Computed values

| crystal | space group | case | theory | remark | result | experiment |
|---|---|---|---|---|---|---|
| monoclinic Sr2CN2ClBr | Cm | - | OFR2 | - | volume 21.6 A^3/atom | - |
| orthorhombic Al2Ga2SbAs3 | Pmm2 | +0.75% (001) biaxial strain | DFT-LDA | - | volume 23.9 A^3/atom | - |
| trigonal Zr2Pt2Se7Te | P3m1 | +1% [1-100] uniaxial strain | r2SCAN+D3(BJ) | - | mean density of states in a window of roughly ±0.4 eV centred on EF 0.198 states/eV per atom; strain energy 0.846 meV per atom; applied uniaxial stress (σ > 0 for tension) 1.119 GPa | - |
| SrNi2Ge2 | I4/mmm | - | r2SCAN meta-GGA | - | unit cell dimension a 4.143 Å; length of lattice vector c 10.39 Å; crystal density 6.524 g cm⁻³; mean nearest-neighbor separation 2.539 Å | a = 4.181, c = 10.251 Å (powder XRD) |
| orthorhombic Fr2Na2TeSe | Imma | - | r2SCAN+D4 | doubtful: it includes the strain energy of another functional's geometry | E_mix (ref. FrNaTe and FrNaSe, both P4/nmm) 10.99 meV per atom | - |
| hexagonal YAgGe | P63mc | - | DFT (PBEsol) | - | crystal density 7.322 g cm⁻³; mean nearest-neighbor separation 2.736 Å; unit cell dimension a 4.436 Å; length of lattice vector c 7.170 Å; mean distance between the silver site and the 3 closest atoms 2.625 Å | - |
| tetragonal Sr2AuO4 | I4/mmm | - | DFT (PBEsol) | - | frequency of the lowest Γ-point optical mode (negative values denote imaginary frequencies) 71.05 cm-1 | - |
| rhombohedral ordered Sn0.5Si0.125Ge0.375 | R3m | - | DFT (PBEsol) | - | mean density of states in a window of roughly ±0.2 eV centred on EF 0.128 states/eV per atom | - |
| monoclinic HfZr2S6 | C2/m | - | r2SCAN meta-GGA | - | hole effective mass mh* harmonically averaged over directions 0.696 m₀; maximum zone-centre phonon frequency ω_max of the modelled cell 406.8 cm-1; E_mix (ref. ZrS2 and HfS2, both C2/m) -0.131 meV per atom | - |
| Gd2Ni2GeSi | P-6m2 | - | r2SCAN meta-GGA | without LO-TO splitting | highest optical phonon frequency at Γ 332 cm-1 | - |
| tetragonal Y2NbVO8 | I-4 | - | r2SCAN meta-GGA | doubtful: the cell and its end members may not have kept one structure | E_mix (ref. YNbO4 and YVO4, both I41/a) 6.201 meV per atom | - |
| trigonal GaAl2P3 | P3m1 | +3% [0001] uniaxial strain | DFT-LDA | - | volume 20.4 A^3/atom | - |